{"compound": "Be2CdSTe2", "space_group": "C222", "method": "PBEsol", "remark": "without LO-TO splitting", "top optical phonon [cm⁻¹]": 469}
{"compound": "In4OSTe4", "space_group": "Imm2", "method": "PBEsol", "remark": "doubtful: the cell and its end members may not have kept one structure", "energy of mixing from In2STe2 and In2OTe2 in the I41md structure [meV/atom]": 0.981}
{"compound": "TaMoIr2", "space_group": "Cmmm", "method": "r2SCAN", "energy of formation [eV per atom]": -0.5}
{"compound": "Cu3AuIn8", "space_group": "Pm-3m", "method": "LDA", "density of states within about 0.4 eV of the Fermi level [states/eV per atom]": 0.329}
{"compound": "AsLu2Te", "space_group": "R3m", "method": "PBEsol", "elastic constant C13 [GPa]": 51.01, "elastic constant C33 [GPa]": 147.1, "elastic constant C44 [GPa]": 63.42, "Drude plasma energy (mean over directions) [eV]": 3.187, "Drude plasma energy (in the basal plane) [eV]": 3.742, "Drude plasma energy (along c) [eV]": 1.570}
{"compound": "L12 Co3Ti", "system": "biaxially strained by -1.5% in the (001) plane", "method": "rSCAN", "remark": "doubtful", "net moment [μB per atom]": 0.7}
{"compound": "B2 PdCu", "space_group": "Pm-3m", "method": "PBEsol", "bulk modulus [GPa]": 185}
{"compound": "AlBGaSb3", "space_group": "Imm2", "method": "PET-MAD-S 1.6 (machine-learned potential)", "bulk modulus [GPa]": 63}
{"compound": "SSeZn2", "space_group": "Pmn21", "method": "PBEsol", "calculated band gap [eV]": 1.5}
{"compound": "Au5Ag", "space_group": "P-6m2", "method": "mBEEF", "volume [Å³ per atom]": 17}
{"compound": "Hf2NbAl", "space_group": "P4/mmm", "method": "r2SCAN", "density [g/cm³]": 10.27, "mean distance to the nearest neighbour [Å]": 2.965, "lattice constant a [Å]": 4.413, "lattice constant c [Å]": 3.960, "mean distance from the Nb site to its 12 nearest neighbours [Å]": 3.017}
{"compound": "MnW3", "space_group": "Cmmm", "method": "HISS", "remark": "doubtful", "lowest optical phonon at the zone centre (negative if imaginary) [cm⁻¹]": 81.70}
{"compound": "RbBaCO3F", "space_group": "P-6m2", "method": "SevenNet-0+D3(BJ) (machine-learned potential)", "remark": "doubtful: the cell is unstable against strain in DFT", "elastic constant C44 [GPa]": 9.07, "Poisson's ratio (Hill average)": 0.374, "longitudinal speed of sound in a polycrystal [km/s]": 3.679, "transverse speed of sound in a polycrystal [km/s]": 1.649, "elastic Debye temperature [K]": 206.3}
{"compound": "HfNNb2", "space_group": "P4/nmm", "system": "biaxially strained by +2% in the (001) plane", "method": "PBEsol", "remark": "without LO-TO splitting", "top optical phonon [cm⁻¹]": 578}
{"compound": "AuNa4P2Rb", "space_group": "R-3m", "method": "HSE03", "mean electron mass [electron masses]": 0.52}
{"compound": "Pb3Se4Zn", "space_group": "Amm2", "method": "WC", "remark": "without LO-TO splitting", "top optical phonon [cm⁻¹]": 171}
{"compound": "Ti3MoIr2", "space_group": "Cmmm", "system": "-1% biaxial strain in the (001) plane", "method": "PBEsol", "lowest optical phonon at the zone centre (negative if imaginary) [cm⁻¹]": 112.8}
{"compound": "CaO6Pb2W", "space_group": "C2/m", "method": "OFR2", "remark": "doubtful: the cell and its end members may not have kept one structure", "energy of mixing from Ca3WO6 and Pb3WO6 in the C2/m structure [meV/atom]": -44.55}
{"compound": "Cs2K2ZnP2", "space_group": "R-3m", "system": "+1.5% biaxial strain in the (11-20) plane", "method": "HSE06", "calculated band gap [eV]": 1.6}
{"compound": "TlNbO4", "space_group": "Pnc2", "method": "PBEsol", "hole mass (harmonic mean over directions) [m_e]": 1.862, "shear modulus (Hill average) [GPa]": 42.91, "Young's modulus (Hill average) [GPa]": 116.3, "Poisson's ratio (Hill average)": 0.356, "longitudinal speed of sound in a polycrystal [km/s]": 4.952}
{"compound": "AlLaTe2", "space_group": "Pm", "system": "-3.6% uniaxial strain parallel to [001]", "method": "HSE06", "volume [Å³ per atom]": 29}
{"compound": "Al2Br2SSe", "space_group": "P-1", "method": "r²SCAN+D3(BJ)", "calculated band gap [eV]": 3.7}
{"compound": "ZrSn2S3Se3", "space_group": "P3m1", "system": "-0.75% uniaxial strain along [11-20]", "method": "r²SCAN+D3(BJ)", "calculated smallest direct gap [eV]": 1.509}
{"compound": "TeZr", "space_group": "P-6m2", "system": "biaxially strained by +2.4% in the (10-10) plane", "measured": "unstrained TeZr (P-6m2): volume = 23.68 Å³/atom (diffraction)", "method": "LDA", "volume [Å³ per atom]": 24}
{"compound": "GeO6Y2Zn", "space_group": "R-3", "method": "r²SCAN+rVV10", "remark": "doubtful", "hole mass (harmonic mean over directions) [m_e]": 1.552}
{"compound": "Cd2Hg2MgO5", "space_group": "P1", "method": "ωB97X", "remark": "doubtful: it includes the strain energy of another functional's geometry", "energy of mixing from MgCd4O5 and MgHg4O5 in the I-4 structure [meV/atom]": -2.508}
{"compound": "AlAsGaIn2Sb3", "space_group": "P1", "system": "biaxially strained by -1% in the (001) plane", "method": "PET-MAD-S 1.6 (machine-learned potential)", "remark": "without LO-TO splitting", "top optical phonon [cm⁻¹]": 330}
{"compound": "NaSe3Tl", "space_group": "Cm", "method": "AFQMC", "cohesive energy [eV/atom]": 2.740}
{"compound": "GaLiTiZn", "space_group": "Pmmm", "method": "HSEsol", "density of states within about 0.2 eV of the Fermi level [states/eV per atom]": 0.334, "mean Fermi velocity [10⁵ m/s]": 5.857}
{"compound": "Pb2S3SeSn2", "space_group": "R-3m", "system": "-3% uniaxial strain parallel to [0001]", "method": "PBEsol", "remark": "without LO-TO splitting", "top optical phonon [cm⁻¹]": 231}
{"compound": "Cs3La3TeS5", "space_group": "Cm", "method": "HSE06", "calculated band gap [eV]": 3.2}
{"compound": "Ag5Ba2BiS4Se2", "space_group": "C2/m", "method": "HSE06", "remark": "doubtful: it includes the strain energy of another functional's geometry", "energy of mixing from Ba2Ag5BiS6 and Ba2Ag5BiSe6 in the C2/m structure [meV/atom]": 2.082}